crystal & space group & system & method & remark & result & expt. \\
\hline
HfMoNi$_6$ & P$\bar{6}$m2 & - & PET-OMat-S (machine-learned potential) & - & E$_f$ -0.28 eV/atom & - \\
Cs3SO4H & P-43m & - & vdW-DF2 & - & E$_f$ -1.62 eV/atom & - \\
SrCaPI & R3m & - & r2SCAN & - & directionally averaged hole effective mass (harmonic mean) 0.801 m_0 & - \\
Ti$_2$Rh & I4/mmm & - & r2SCAN & - & V/N 15.2 A^3/atom & - \\
Cd$_2$Mg$_2$HgZnS$_6$ & Cm & - & LC-ωPBE & doubtful: it includes the strain energy of another functional's geometry & ΔE$_{mix}$ vs. Cm Cd$_2$Hg$_3$ZnS$_6$ and Cm Cd$_2$Mg$_3$ZnS$_6$ -0.807 meV per atom & - \\
HfTh2O3I6 & Cm & - & rVV10 & - & B$_0$ 45 GPa & - \\
CoSn & P6$_3$/mmc & - & HSE06 & - & wavenumber of the lowest-lying optical phonon at the Brillouin zone centre (negative if imaginary) 147.6 cm⁻¹ & - \\
Sn$_3$Ge$_4$ & R$\bar{3}$m & - & PET-OMAD-S (machine-learned potential) & - & Hill-averaged shear modulus G$_H$ 24.51 GPa; E$_{Hill}$ 63.34 GPa; elastic stiffness coefficient c$_{11}$ 87.78 GPa; elastic stiffness coefficient c$_{12}$ 33.33 GPa; elastic stiffness coefficient c$_{13}$ 30.30 GPa; elastic stiffness coefficient c$_{33}$ 93.18 GPa & - \\
SnGe$_2$O$_6$ & Ima2 & - & r2SCAN & - & wavenumber of the lowest-lying optical phonon at the Brillouin zone centre (negative if imaginary) -90.27 cm⁻¹ & - \\
Pb$_2$Ag$_2$SeTeF$_2$ & P4mm & - & AM05 & - & wavenumber of the lowest-lying optical phonon at the Brillouin zone centre (negative if imaginary) 42.69 cm⁻¹ & - \\
In$_2$GaAl$_2$P$_5$ & I$\bar{4}$m2 & - & GFN1-xTB (tight binding) & - & wavenumber of the lowest-lying optical phonon at the Brillouin zone centre (negative if imaginary) 50.62 cm⁻¹ & - \\
InGa$_2$Al$_3$As$_6$ & P3m1 & ε$_{biax}$ = +3% in the (0001) plane & PBEsol & without LO-TO splitting & ω$_{max}$(Γ) 361 cm⁻¹ & - \\
LuSi2NbO8 & I-4m2 & - & PBEsol & doubtful: two programs disagree under PBEsol & m$_e$* 2.09 m_0 & - \\
wurtzite cadmium sulfide & P6$_3$mc & -2.25% [1$\bar{1}$00] uniaxial strain & HSE06 & - & lattice parameter a 4.111 angstrom; lattice constant c 6.808 angstrom; density ρ 4.738 g/cm³; average distance from each atom to its closest neighbor 2.538 angstrom; min. S–1NN distance 2.538 angstrom; longest S bond length in the first coordination shell 2.550 angstrom & unstrained CdS (P63mc): a = 4.136, c = 6.714 Å, density = 4.82 g/cm³ (300 K) \\
BeZnTe$_2$ & P$\bar{4}$m2 & +0.75% [001] uniaxial strain & r2SCAN & - & strain energy E$_s$ 0.256 meV per atom; uniaxial stress σ (positive in tension) 0.445 GPa & - \\
double perovskite Ba$_2$ScSbO$_6$ & - & ε$_{biax}$ = +1.5% in the (001) plane & N12 & - & calculated direct band gap 3.436 eV & unstrained Ba2ScSbO6 (Fm-3m): band gap = 4.2 eV (powder, diffuse reflectance) \\
Cs$_2$Na$_3$H$_5$ & C2/m & - & r2SCAN & - & wavenumber of the lowest-lying optical phonon at the Brillouin zone centre (negative if imaginary) 47.70 cm⁻¹; average ε$_∞$ 3.024; polarization-averaged long-wavelength refractive index 1.739 & - \\
CuAuSn & I4/mmm & +1.5% [110] uniaxial strain & MACE-MPA-0 (machine-learned potential) & without LO-TO splitting & ω$_{max}$(Γ) 160 cm⁻¹ & - \\
KTaO$_3$ (potassium tantalate) & Pm$\bar{3}$m & +2.4% [110]/[001] shear strain & AM05 & - & strain energy E$_s$ 2.311 meV per atom; tangential stress 2.484 GPa & - \\
CdZn$_2$S$_2$Se & C222 & ε$_{biax}$ = +1.5% in the (001) plane & r2SCAN & - & strain energy E$_s$ 3.176 meV per atom; mean in-plane stress (negative in compression) 1.650 GPa & - \\
CuNiIn3 & P3m1 & - & r²SCAN+rVV10 & - & E$_f$ -0.13 eV/atom & - \\
Rb$_2$AgAuSe$_2$ & P$\bar{6}$m2 & - & r2SCAN & - & density ρ 5.930 g/cm³; average distance from each atom to its closest neighbor 2.946 angstrom; lattice parameter a 4.525 angstrom; lattice constant c 10.01 angstrom; mean distance between the selenium site and the 3 closest atoms 2.613 angstrom & - \\
MoPAs & Cmc2$_1$ & ε$_{biax}$ = -0.75% in the (001) plane & PBEsol & without LO-TO splitting & ω$_{max}$(Γ) 446 cm⁻¹ & - \\
Ru$_2$Cu & P$\bar{6}$m2 & at the lattice parameters of Ru$_2$Rh & r2SCAN & - & calculated bandgap 0.00 eV & - \\
In$_4$AlP$_4$Sb & R3m & - & LAK & - & calculated direct band gap 1.007 eV & - \\
SrO$_3$ & Aea2 & +3% [100]/[010] shear strain & PBEsol & - & strain energy E$_s$ 1.253 meV per atom; tangential stress 0.955 GPa & - \\
ZrFe4Pd & F-43m & - & PBEsol & without LO-TO splitting & ω$_{max}$(Γ) 363 cm⁻¹ & - \\
GeSiC & P3m1 & - & HSE12s & - & calculated bandgap 0.00 eV & - \\
Sc2Zr2Ag & I4/mmm & - & PBEsol & - & intrinsic resistivity at 300 K 60.5 μΩ-cm & - \\
Sr2HgI4 & R-3m & - & vdW-DF2 & - & V/N 50.1 A^3/atom & - \\
YMo2Si2C & P4/mmm & - & r2SCAN & - & lattice parameter a 4.202 angstrom; lattice constant c 5.289 angstrom; density ρ 6.206 g/cm³; average distance from each atom to its closest neighbor 2.271 angstrom & - \\
SrIn$_2$Se$_4$ & I422 & - & BEEF-vdW & - & calculated direct band gap 1.805 eV & - \\